DFT results

Formula  Symmetry  System  Functional  Remark  Result  experimental value
monoclinic Hf4ZrC2N3  C2/m  -  DFT (r2SCAN)  -  a-axis lattice constant 10.74 Å; cell parameter along the b axis 3.243 Å; lattice constant c 7.953 Å; volumetric mass density 11.98 g/cm³; mean distance to the closest neighbouring atom 2.262 Å; angle between the a and c axes of the conventional cell 119.3 deg  -
TaV5Rh2  P-4m2  Mn substituting for Ta, 1 in 4  DFT (PBEsol)  -  a-axis lattice constant 4.751 Å; lattice constant c 4.800 Å; ⟨d⟩ from the doped site to its 14 NNs 2.729 Å; lattice volume change on a per-atom basis -1.691 %  -
monoclinic Si7C  Pm  -  DFT (r2SCAN)  -  a-axis lattice constant 6.038 Å; cell parameter along the b axis 3.623 Å; lattice constant c 6.337 Å; angle between the a and c axes of the conventional cell 90.41 deg  -
Fe2PtNi5  R3m  Ru substituting for Fe (next to 6 Fe and 6 Ni), 25% Ru  DFT (r2SCAN)  -  a-axis lattice constant 2.578 Å; lattice constant c 49.40 Å; ⟨d⟩ from the doped site to its 12 NNs 2.572 Å; lattice volume change on a per-atom basis 1.054 %  -
Ca2Ir4ZnGe3  C222  Si substituting for Ge (5-fold site), 1 in 9  DFT (r2SCAN)  -  a-axis lattice constant 5.895 Å; cell parameter along the b axis 5.897 Å; lattice constant c 10.19 Å; ⟨d⟩ from the doped site to its 5 NNs 2.387 Å; lattice volume change on a per-atom basis -0.631 %  -
monoclinic Li4Sr3Si2N6  C2/m  O_N defect (7-fold site), 1 out of 18  DFT (r2SCAN)  -  a-axis lattice constant 6.160 Å; cell parameter along the b axis 9.647 Å; lattice constant c 6.154 Å; average distance from the dopant site to its nearest neighbor 1.722 Å; lattice volume change on a per-atom basis 0.051 %  -
monoclinic strontium pyrovanadate (Sr2V2O7)  C2/m  -  hybrid DFT (HSE06)  -  a-axis lattice constant 7.584 Å; cell parameter along the b axis 9.755 Å; lattice constant c 5.010 Å; volumetric mass density 3.559 g/cm³; mean distance to the closest neighbouring atom 1.834 Å; angle between the a and c axes of the conventional cell 101.6 deg  -
orthorhombic LaPtGa2Ge  Fmm2  -  DFT (r2SCAN)  doubtful: the k-mesh, or the interpolation on it, may be too coarse  a-axis lattice constant 6.202 Å; cell parameter along the b axis 6.165 Å  -
orthorhombic YSc4O  Cmcm  -  DFT (r2SCAN)  -  a-axis lattice constant 5.040 Å; cell parameter along the b axis 15.64 Å; lattice constant c 6.417 Å  -
orthorhombic potassium plumbate (K2PbO3)  Cmc2_1  P_O defect (next to 2 Pb), 1 out of 18  hybrid DFT (HSE06)  -  a-axis lattice constant 10.96 Å; cell parameter along the b axis 7.125 Å; lattice constant c 6.083 Å; ⟨d⟩ from the doped site to its 2 NNs 2.609 Å; lattice volume change on a per-atom basis 5.390 %  -
tetragonal IrPt2Ni3Al6  P4mm  -  DFT (r2SCAN)  -  a-axis lattice constant 2.908 Å; lattice constant c 18.35 Å  -
tetragonal lead diselenide (PbSe2)  I4/mcm  -  DFT (r2SCAN)  -  a-axis lattice constant 6.476 Å; lattice constant c 7.808 Å  a = 6.427, c = 7.703 Å (powder X-ray diffraction)